formula, symmetry, method, remark, result, measured
rhombohedral EuZrP2, #166, r²SCAN, -, bulk modulus K 88 GPa, -
orthorhombic BaAgRuO5, #74, r²SCAN, -, maximum atomic magnetic moment μ_max 1.25 μ_B; μ_0M_s 0.25 T; magnitude of the spin polarisation of the Fermi-level density of states 23 %; energy by which FM order is favored over the best competing order 20 meV per magnetic atom, -
tetragonal Cu2Be3S4, #115, r²SCAN, -, average volume per atom 14.4 A^3/atom, -
monoclinic SrAcInO4, #12, r²SCAN, -, net magnetic moment μ 0.00 Bohr magnetons per atom, -
rhombohedral Sn3Ir2S3, #148, r²SCAN+rVV10, -, bulk modulus K 112 GPa, -
α-Bi2O3, #14, r²SCAN+U, -, average volume per atom 16.7 A^3/atom, volume = 16.47 Å³/atom (diffraction)
monoclinic Sr2Pt2Sn, #15, r²SCAN, -, average volume per atom 25.1 A^3/atom, -
monoclinic Mn2CrO4, #15, r²SCAN+U, the magnetic order is undecided, maximum atomic magnetic moment μ_max 4.00 μ_B; μ_0M_s 0.30 T; energy by which FM order is favored over the best competing order -22 meV per magnetic atom, Mn2CrO4 (spinel): saturation moment per atom = 0.154 μB
rhombohedral KSrCrF6, #146, r²SCAN+U, the magnetic order is undecided, maximum atomic magnetic moment μ_max 2.41 μ_B; μ_0M_s 0.23 T; energy by which FM order is favored over the best competing order -0.2 meV per magnetic atom, -
rhombohedral LiZr2N3, #166, r²SCAN, -, average volume per atom 12.5 A^3/atom, -
hexagonal CsCoI3, #194, GGA-PBE, -, average volume per atom 40.0 A^3/atom, -
double perovskite Ba2LuTaO6, -, r²SCAN, -, mass per unit volume 8.19 g/cm³; formation energy with respect to competing phases -100 meV atom⁻¹; cohesive energy of the solid 6.83 eV/atom, -